formula, symmetry, case, lab value, method, remark, result
intermetallic Co2PdFe4, I4mm, -1.6% biaxial strain in the (110) plane, -, PBEsol+DMFT, -, long-time d-shell moment in the paramagnet (maximum over sites) 2.443 μB; instantaneous d-shell moment (maximum over sites) 2.707 μB
Ba3SiI2, Immm, -, -, PET-MAD-S 1.6 (machine-learned potential), -, min. optical phonon freq. at Γ (imag. as negative) 41.66 1/cm
GaSbSe, Cm, at 4 GPa, -, r2SCAN+rVV10, -, computed minimum direct band gap 1.644 eV
intermetallic RuAg2Cu3, P3m1, "+2.4% biaxial strain in the (0001) plane, other dimensions held", -, DFT-PBEsol, doubtful, magnetization M 0.11 μB/atom
Mn7CuO8 (manganese copper oxide), P4/mmm, on the lattice of Mg7CuO8, -, DFT-r2SCAN, -, polycrystalline shear wave velocity 2.897 km s⁻¹; Debye characteristic temperature from elastic data 463.8 K
intermetallic Mn3FeIr12, Im-3m, -, -, N12, -, density of electronic states g(E) within roughly 0.4 eV on either side of the Fermi level 1.147 states/eV per atom; degree of spin polarisation around EF 18.50 %; largest single-site spin moment (m_max) 2.285 μB
intermetallic AgCu, P4/mmm, +1% uniaxial strain along [100], -, DFT-PBEsol, -, density of electronic states g(E) within roughly 0.2 eV on either side of the Fermi level 0.285 states/eV per atom; E_strained − E_unstrained 0.194 meV/atom
BaYCo2O5 (barium yttrium cobalt oxide), P4/mmm, spins ferromagnetic, -, MGGAC, -, magnetization M 0.62 μB/atom
RbMgLiTe2 (rubidium magnesium lithium telluride), I-4m2, -, -, DD-RSH-CAM, -, computed minimum direct band gap 3.710 eV
caesium diuranate, C2/m, +2.25% biaxial strain in the (001) plane, -, B3PW91, -, computed minimum direct band gap 3.745 eV
ordered Cs0.5Rb1.5Cd2OTe2, P1, -, -, HSE12s, -, computed energy band gap 2.37 eV
GeSb2S4, I-4m2, -, -, MACE-MPA-0 (machine-learned potential), -, mean atomic volume 23.4 A^3/atom
carbon dioxide, P4_2/mnm, started as P41212, -, MACE-MPA-0+D3(BJ) (machine-learned potential), doubtful: it relaxed to a cell whose proportions differ from the given one's by over 8%, heat of formation -1.51 eV per atom
ordered Cs1.5Rb0.5KAs, P3m1, -, -, DFT-r2SCAN, -, computed energy band gap 0.36 eV
Hf2WSi3C6, P3m1, -, -, DFT-PBEsol, -, mean atomic volume 12.4 A^3/atom
Cd3Zn2Se3TeS, Cm, -, -, BEEF-vdW, -, reciprocal of the direction-averaged inverse hole effective mass 0.525 mₑ
intermetallic TaW3Cu2, Cmmm, -, -, MACE-MPA-0 (machine-learned potential), -, polycrystalline shear modulus in the Voigt-Reuss-Hill approximation 76.45 GPa; Young's modulus (Voigt–Reuss–Hill average) 204.4 GPa; νH 0.337; vL (polycrystal) 4.443 km s⁻¹; polycrystalline shear wave velocity 2.205 km s⁻¹; Debye characteristic temperature from elastic data 297.9 K
sodium aluminum double tungstate, P-3m1, on the lattice of InAlW2O8, "unstrained NaAlW2O8 (orthorhombic): refractive index 1.658 (at 589 nm, least principal value)", DFT-PBEsol, -, strong-absorption onset (α = 10 μm⁻¹) 4.727 eV; power reflection coefficient at 589 nm 10.45 %; refractive index n (λ = 589 nm) 1.955; extinction coefficient at 589 nm 0.000; refractive index n (λ = 193 nm) 2.016; extinction coefficient at 193 nm 0.717
LiBaCoH6 (lithium barium cobalt hydride), F-43m, -, -, r2SCAN-L, -, mean atomic volume 11.4 A^3/atom
InGeSb, Cm, -, -, DFT-r2SCAN, -, density of electronic states g(E) within roughly 0.4 eV on either side of the Fermi level 0.385 states/eV per atom
intermetallic Fe2Pd6Au, Fmmm, spins alternating (100) planes, -, DFT-r2SCAN, doubtful: it includes the strain energy of another functional's geometry, relative energy vs. the run started from ferromagnetic order 76.68 meV per Fe atom
Cs2HfF4Br2, C2/m, -, -, PET-MAD-S 1.6 (machine-learned potential), doubtful: it relaxed to a cell whose proportions differ from the given one's by over 8%, polycrystalline shear modulus in the Voigt-Reuss-Hill approximation 4.39 GPa; Young's modulus (Voigt–Reuss–Hill average) 11.98 GPa; νH 0.365; vL (polycrystal) 2.116 km s⁻¹; polycrystalline shear wave velocity 0.976 km s⁻¹; Debye characteristic temperature from elastic data 108.8 K
selenium(VI) oxide, Cmcm, at 1 GPa, -, OFR2, -, me* 0.65 mₑ
ordered In0.5Ga0.25Al0.25Sb, R3m, -, -, PET-OMAD-S+D3(BJ) (machine-learned potential), -, heat of formation 0.00 eV per atom
silicon(IV) selenide, I-42d, at 6 GPa, SiSe2 (Ibam) at ambient pressure: volume 28.28 Å³/atom (diffraction), DFT-HSE06, -, mean atomic volume 22.2 A^3/atom
Mn2GeBr6, P-31m, P-31m order with 67% unlike pairs, -, r2SCAN+rVV10, -, magnetization M 1.11 μB/atom
LaYO2Te, I4mm, "-2.4% biaxial strain in the (001) plane, other dimensions held", -, BLYP, -, me* 6.32 mₑ
ReNi7, Fm-3m, -, -, DFT-r2SCAN, doubtful, vL (polycrystal) 5.709 km s⁻¹; polycrystalline shear wave velocity 2.916 km s⁻¹; Debye characteristic temperature from elastic data 436.7 K
intermetallic SrPtCu4, P-6m2, -, -, SevenNet-l3i5 (machine-learned potential), without LO-TO splitting, maximum zone-center phonon frequency (no LO-TO splitting) 205 1/cm
Y3GaO6 (yttrium gallium oxide), Cmc2_1, +2.4% uniaxial strain along [100], -, DFT-r2SCAN, doubtful, reciprocal of the direction-averaged inverse hole effective mass 1.877 mₑ
Ga7N3As4, R3m, at 4 GPa, -, DFT-PBEsol, -, computed energy band gap 0.00 eV
MnFe5Al4, P4/mmm, -, -, optB86b-vdW+SOC, -, magnetization M 0.38 μB/atom